Q: What does r2SCAN meta-GGA give for a (1 1 1)-oriented tetragonal Al<sub>9</sub>Ga<sub>2</sub>AuTi<sub>4</sub> surface [#139]?
A: The WF is 4.49 eV.

Task: estimate the r2SCAN meta-GGA result for hexagonal ordered Ta<sub>0.5</sub>Nb<sub>0.5</sub>N [#186].
Answer: modulus of rigidity 234 GPa and E 573 GPa

Task: estimate the r2SCAN meta-GGA result for a (0001)-oriented rhombohedral Al<sub>4</sub>ZnPt<sub>4</sub>Si<sub>3</sub> surface [#160].
Answer: surface energy σ 0.96 J/m2

Task: estimate the HSE06 hybrid DFT result for orthorhombic SrSi<sub>4</sub>O<sub>9</sub> [#57].
Answer: calculated direct gap E<sub>g</sub>^dir 6.63 eV

Q: What does HSE06 hybrid DFT give for orthorhombic SnCs<sub>2</sub>F<sub>4</sub> [#62]?
A: The calculated direct gap E<sub>g</sub>^dir is 3.27 eV.

Task: estimate the r2SCAN meta-GGA result for triclinic MoVZn<sub>2</sub>RbO<sub>8</sub> [#2].
Answer: volume per atom 14.7 Å3/atom

Q: What does HSE06 hybrid DFT give for tetragonal WTa<sub>2</sub>AlLiO<sub>10</sub> [#113]?
A: The calculated direct gap E<sub>g</sub>^dir is 4.54 eV.

Q: What does r2SCAN meta-GGA give for hexagonal Ni<sub>3</sub>Cs<sub>2</sub>C<sub>14</sub>Te<sub>4</sub> [#175]?
A: The volume per atom is 18.6 Å3/atom.

Task: estimate the r2SCAN meta-GGA result for a (10-11)-oriented hexagonal AlNbCo<sub>2</sub> surface [#194].
Answer: surface energy σ 2.68 J/m2

Task: estimate the HSE06 hybrid DFT result for orthorhombic Mg<sub>3</sub>RuS<sub>4</sub>O<sub>16</sub> [#63].
Answer: ΔE<sub>f</sub> -1.78 eV/atom

Q: What does r2SCAN+rVV10 give for Y9In3N2 [P-3m1]?
A: The modulus of rigidity is 45 GPa and the E is 113 GPa.

Task: estimate the r2SCAN meta-GGA result for cubic dizirconium carbide.
Answer: ΔE<sub>f</sub> -0.74 eV/atom

Task: estimate the r2SCAN meta-GGA result for rhombohedral Nb<sub>3</sub>AgTl<sub>4</sub>O<sub>14</sub> [#166].
Answer: net magnetization 0.00 μ_B/atom

Q: What does r2SCAN+U give for W7O16 [Imm2]?
A: The modulus of rigidity is 79 GPa and the E is 209 GPa.

Q: What does r2SCAN meta-GGA give for L12 Fe3Ga [Pm-3m]?
A: The max. atomic moment is 2.60 Bohr magnetons, the saturation magnetization is 1.75 T, the absolute value of the spin polarization at E<sub>F</sub> is 48 % and the E(lowest non-FM order) − E(FM) is 155 meV per magnetic atom.
As measured, Fe3Ga (Fm-3m) has an ordered moment of 2.5 μB (for Fe).

Q: What does HSE06 (on a learned potential's structures, which DFT didn't relax again where its forces were small, with any size correction from that potential's own relaxations, and in HSE06's lattice) give for rhombohedral nickel(II) stannate [#161] (ion: Cu, by: interstitial, directions: 1)?
A: The HSE06 migration barrier of interstitial Cu along the lowest-energy path is 1.36 eV.

Q: What does r2SCAN meta-GGA give for tetragonal ordered Mg<sub>0.5</sub>Zn<sub>0.5</sub>O [#123]?
A: The modulus of rigidity is 103 GPa and the E is 259 GPa.

Task: estimate the r2SCAN meta-GGA result for a (1 1 0)-oriented cubic Bi<sub>2</sub>Co<sub>3</sub>S<sub>2</sub> surface [#199] (remark: on the second side of (110), C next to Co, O to Bi and Co).
Answer: r2SCAN CO<sub>2</sub>(g) dissociative chemisorption barrier 0.57 eV, dissociation barrier of adsorbed CO<sub>2</sub> (r2SCAN) 1.04 eV, r2SCAN saddle-point energy for CO<sub>2</sub> dissociation 0.57 eV and dissociative chemisorption energy of CO<sub>2</sub> with fragments on neighbouring sites at the r²SCAN level -0.25 eV

Task: estimate the r2SCAN meta-GGA result for orthorhombic Zr<sub>3</sub>O<sub>3</sub>N<sub>2</sub> [#36].
Answer: ΔE<sub>f</sub> -2.92 eV/atom

Task: estimate the r2SCAN+rVV10 result for a (01-12)-oriented trigonal ZnGeTe<sub>2</sub> surface [#156].
Answer: surface energy σ 0.49 J/m2

Task: estimate the RPBE result for the (101) surface of CeNiCu [Pnma] (remark: relaxed again to a volume 10% larger than its try's).
Answer: E<sub>ad</sub> of N using RPBE -1.42 eV

Q: What does r2SCAN meta-GGA give for a (1 0 3)-oriented tetragonal Pd<sub>5</sub>La<sub>2</sub>Si<sub>2</sub> surface [#123]?
A: The WF is 3.50 eV.

Task: estimate the rev-vdW-DF2 result for orthorhombic AlAsS<sub>3</sub> [#36].
Answer: net magnetization 0.00 μ_B/atom

Task: estimate the r2SCAN+rVV10 result for HfSiSe [I4/mmm].
Answer: volume per atom 19.2 Å3/atom
Experimentally, HfSiSe (P4/nmm) has a volume of 18.27 Å³/atom (diffraction).

Task: estimate the r2SCAN meta-GGA result for trigonal Mo<sub>2</sub>CrMgK<sub>4</sub>O<sub>12</sub> [#147].
Answer: crystallographic density D<sub>x</sub> 2.97 g cm⁻³, energy relative to competing phases 30 meV per atom and atomization energy per atom 4.98 eV/atom

Q: What does r2SCAN meta-GGA give for TiNi3 [P63/mmc]?
A: The ΔE<sub>f</sub> is -0.46 eV/atom.
When TiNi3 (hexagonal, P63/mmc) is measured, the formation enthalpy is -139.3 kJ/mol (298 K).

Task: estimate the r2SCAN meta-GGA result for monoclinic calcium tellurate [#13].
Answer: volume per atom 13.2 Å3/atom
Measurements on CaTeO4 (Pna21) find a volume of 16.87 Å³/atom (293 K, diffraction).

Task: estimate the r2SCAN with independent particles and HSEsol's gap result for triclinic Sn<sub>14</sub>Al<sub>27</sub>AgTe<sub>14</sub> [#1] (gap: own, wavelength: 1310, thickness: 500).
Answer: spread in the absorption edge across light polarizations 0.05 eV, absorption coefficient at 1310 nm 1.90 per μm, photovoltaic efficiency limit for an absorber thickness of 500 nm 23.3 % and ε<sub>∞</sub> (IPA) 11.72

Q: What does r2SCAN meta-GGA give for monoclinic KBC<sub>7</sub> [#6]?
A: The bulk modulus B is 98 GPa.

Q: What does r2SCAN meta-GGA give for orthorhombic Cu<sub>2</sub>Ti<sub>2</sub>GeSi [#31]?
A: The net magnetization is 0.00 μ_B/atom.

Task: estimate the r2SCAN meta-GGA result for a (1 0 2)-oriented tetragonal SnGa<sub>2</sub>ZnN<sub>4</sub> surface [#121].
Answer: E<sub>vac</sub> − E<sub>VBM</sub> 5.29 eV

Q: What does r2SCAN+rVV10 give for a (01-12)-oriented trigonal Ag<sub>2</sub>CuPt<sub>3</sub> surface [#164]?
A: The WF is 5.11 eV.